Benchmark for GeS2 (I-42d)

Lattice constant a. Experiment gives 5.48 Å (II). Calculations give 5.732 Å with HSE06, 5.786 Å with PBE and 5.66 Å with r2SCAN.

Lattice constant c. Experiment gives 9.143 Å (diffraction) and 9.14 Å (II). Calculations give 9.013 Å with HSE06, 9.095 Å with PBE and 9.031 Å with r2SCAN.

Volume. In the lab it is 22.88 Å³/atom (diffraction). Calculations give 23.95 Å³/atom with HISS, 25.08 Å³/atom with SevenNet-0 (machine-learned potential), 24.81 Å³/atom with AM05, 23.66 Å³/atom with rev-vdW-DF2, 24.09 Å³/atom with r2SCANh, 23.36 Å³/atom with PBEsol, 25.44 Å³/atom with PBE, 23.4 Å³/atom with WC, 23.98 Å³/atom with rSCAN, 22.86 Å³/atom with TM, 25.57 Å³/atom with PET-OMat-S (machine-learned potential), 23.53 Å³/atom with TPSSh, 24.21 Å³/atom with r2SCAN and 24.67 Å³/atom with HSE06.